orthorhombic Pt₃PdSi₂ (C222, No. 21) by GGA-PBEsol => frequency of the lowest Γ-point optical mode (negative values denote imaginary frequencies) 92.03 cm^-1, total EPC strength λ 0.251, electron mean free path (EMFP) at room temperature 29.64 nm
orthorhombic VWB₂ (Amm2, No. 38), under 10 GPa by GGA-PBEsol => frequency of the lowest Γ-point optical mode (negative values denote imaginary frequencies) 243.4 cm^-1
Al5NP3Sb (Cm) by HSE06 hybrid DFT => volume 19 Å^3/atom
Nb2WSi6 (C222) by HSE06 hybrid DFT => N(E) within ~0.2 eV of EF 0.199 states/eV per atom
rhombohedral Ti₃N₄ (R-3m, No. 166) by GGA-PBEsol => frequency of the lowest Γ-point optical mode (negative values denote imaginary frequencies) -45.81 cm^-1
Cu2ZnPbSe4 (I-4), at 6 GPa by HSE06 hybrid DFT => volume 22 Å^3/atom
NiAs-type AlAs (P6₃/mmc, No. 194), -1.2% biaxial strain parallel to (0001) by HSE06 hybrid DFT (remark: without LO-TO splitting) => top zone-centre optical mode 401 cm^-1 [observed: unstrained AlAs (zinc blende, F-43m): highest zone-centre phonon 363 cm⁻¹ (Raman)]
rhombohedral ordered Mg₀.₂Cd₀.₈S (R3m, No. 160), -2.4% biaxial strain parallel to (11-20) by HSE06 hybrid DFT => εzz (z normal to the (11-20) plane) 2.405 %